First-principles data

MACE-MPA-0 (machine-learned potential) gives ScInN2 (R-3m) (-1% biaxial strain in the (0001) plane) a strain energy of 3.182 meV per atom and a mean in-plane stress (negative in compression) of -4.214 GPa.

DFT (PBE) gives a nanosheet of WS2 (in-plane uniaxial ε = -0.75%, ⊥ shortest lattice translation) a work function Φ of 5.62 eV.

DFT (LDA) predicts that CrB-type SrSi (+2.4% equibiaxial strain in (100), other strain components zero) has a calculated energy band gap of 0.00 eV.

r2SCAN+D4 gives rhombohedral LaGaO3 (-0.75% strain applied along the [0001] axis) a calculated Eg (direct) of 4.676 eV. In experiments on unstrained LaGaO3 (Pnma), the band gap is 4.4 eV.